PBEsol run on monoclinic ordered Al0.5Ga1.5Se3 (space group No. 8) finished: formation enthalpy = -0.61 eV/atom
HSE06 run on orthorhombic Na2AgCl3 (space group No. 71), under biaxial strain of -1% in the (001) plane (remark: without LO-TO splitting) finished: highest optical phonon frequency at Γ = 191 cm-1
r2SCAN run on cubic MgPb3O4 (space group No. 215) finished: calculated electronic band gap = 0.51 eV
r2SCAN run on tetragonal InGa2 (space group No. 139), in the InSn2 lattice finished: free-carrier plasma energy averaged over all directions = 8.059 eV, intraband plasma frequency ω_p (E ∥ ab) = 8.686 eV, c-axis Drude plasma frequency = 6.627 eV, direction-averaged ρλ = 9.353 10⁻¹⁶ Ω m², in-plane ρ_0 × λ (⊥ c) = 8.094 10⁻¹⁶ Ω m², ρ_0 × λ (∥ c) = 13.57 10⁻¹⁶ Ω m²
PBEsol run on orthorhombic TaPSe (space group No. 71) finished: θ_D^el = 378.4 K
r2SCAN run on trigonal ScIn5N6 (space group No. 156) finished: electron effective mass m* = 0.10 m0
HSE06 run on tetragonal Cs2CaH4 (space group No. 139) finished: calculated min. direct gap = 4.110 eV
r2SCAN run on rhombohedral Co3IrSb4Te4 (space group No. 146) finished: atomic volume = 20.9 Å³/atom
HSE06 run on Sn2Ge2STe3 (space group R3m), +1.5% biaxial strain in the (0001) plane finished: calculated electronic band gap = 0.74 eV
r2SCAN run on cubic W2CrFe (space group No. 225) finished: net magnetic moment μ = 0.48 μB per atom
r2SCAN+D4 run on Zn2AlBiO6 (space group R3) (remark: doubtful) finished: ε_∞ (isotropic average) = 5.083, direction-averaged n(0) = 2.255
BEEF-vdW run on MnTe2 (space group P-3m1) finished: bulk modulus = 27 GPa; vs experiment: MnTe2 (pyrite, Pa-3): bulk modulus 32.4 GPa
PBEsol run on monoclinic In2BNAs2 (space group No. 8) finished: atomic volume = 18.3 Å³/atom
LDA run on rhombohedral ordered Sr0.5Ca0.5O (space group No. 166) finished: calculated electronic band gap = 3.19 eV
r2SCAN run on CsAgAsCl6 (space group C2), +0.5% uniaxial strain along [001] finished: atomic volume = 33.9 Å³/atom
SevenNet-l3i5 (machine-learned potential) run on rhombohedral LuLaN2 (space group No. 166) finished: formation enthalpy = -1.57 eV/atom
PET-OMAD-S (machine-learned potential) run on Hf5TiS6 (space group P-62m) finished: S-wave velocity of the polycrystalline material = 3.284 km/s, θ_D^el = 426.8 K
PET-MAD-S 1.6 (machine-learned potential) run on BeSe (space group P42/mnm), +2% uniaxial strain along [001] finished: lowest q = 0 optical phonon frequency ν_opt (minus sign if imaginary) = 49.01 cm-1, orientation-averaged phonon thermal conductivity at 300 K = 38.25 W/(m K), lattice thermal conductivity perpendicular to the c axis at 300 K = 32.06 W/(m K), c-axis component of the lattice thermal conductivity tensor at 300 K = 50.64 W/(m K), Tr(κ_L)/3 at 300 K with zero isotopic mass variance = 51.24 W/(m K)
PBEsol run on monoclinic NaAg3Sr2S4 (space group No. 8) (remark: doubtful) finished: static k value = 13.3
PET-MAD-S 1.6 (machine-learned potential) run on trigonal ordered In0.5Al0.5N (space group No. 156), +1.6% [1-100] uniaxial strain finished: atomic volume = 13.0 Å³/atom
MS1 run on tetragonal Sr2TiNbO6 (space group No. 87) finished: atomic volume = 12.7 Å³/atom
optB88-vdW run on orthorhombic ordered ScP0.25As0.75 (space group No. 65), -3% [010] uniaxial strain finished: calculated electronic band gap = 0.00 eV
HSE06 run on monoclinic Mg3Zn3Te5Se (space group No. 8) finished: calculated min. direct gap = 2.035 eV
SCAN+rVV10 run on trigonal TiNbMo4 (space group No. 164) finished: D(E) averaged from about 0.2 eV below to about 0.2 eV above E_F = 0.729 states/eV per atom
AM05 run on SrAuAs (space group P-6m2), on the lattice of SrAuP (remark: without LO-TO splitting) finished: highest optical phonon frequency at Γ = 226 cm-1
PET-OMAD-S (machine-learned potential) run on cubic perovskite potassium zinc fluoride, under biaxial strain of +1.5% in the (001) plane finished: strain energy per atom = 2.612 meV/atom, average in-plane stress (tensile positive) = 2.023 GPa
Tersoff (force field) run on monoclinic ordered Ge0.625Si0.375 (space group No. 6) finished: lowest q = 0 optical phonon frequency ν_opt (minus sign if imaginary) = 116.2 cm-1
MACE-MPA-0+D3(BJ) (machine-learned potential) run on monoclinic BaAgBiSeS2 (space group No. 6) finished: S-wave velocity of the polycrystalline material = 1.788 km/s, θ_D^el = 198.6 K
GFN1-xTB (tight binding) run on cubic gallium arsenide, +2.25% shear deformation between [110] and [001] (remark: without LO-TO splitting) finished: highest optical phonon frequency at Γ = 217 cm-1; vs experiment: unstrained GaAs (F-43m): highest zone-centre phonon 267.5 cm⁻¹ (zone-centre TO phonon)
PET-OMat-S (machine-learned potential) run on orthorhombic YZn2Si (space group No. 38) finished: atomic volume = 18.1 Å³/atom
optB86b-vdW run on trigonal NbMoSeTe3 (space group No. 156), ε_biax = +3% in the (0001) plane, all other strains zero (remark: doubtful: a missing or small moment may come from starting with too little spin, or none) finished: max. atomic spin moment m_s = 0.000 Bohr magnetons
PBEsol run on Ti6Mn3Al2Tl (space group Cmmm) finished: θ_D^el = 424.9 K